monoclinic MgCdZnO₃ (magnesium cadmium zinc oxide) (space group C2/m), neutral antisite Cd on the Mg sublattice, supercell size: 36 atoms, reference: pure elements / PET-OMat-S (machine-learned potential) / formation energy 3.30 eV
orthorhombic YbPd₂Si (ytterbium palladium silicide) (space group Pnma) / DFT-r2SCAN / unit-cell edge length a 7.375 Å / b 6.906 Å / cell parameter along the c axis 5.454 Å / mass density 9.899 g cm⁻³ / average nearest-neighbour interatomic distance 2.591 Å / min. internuclear distance 2.478 Å [measured: a = 7.178, b = 6.934, c = 5.441 Å (298 K, diffraction, on the paper's own axes)]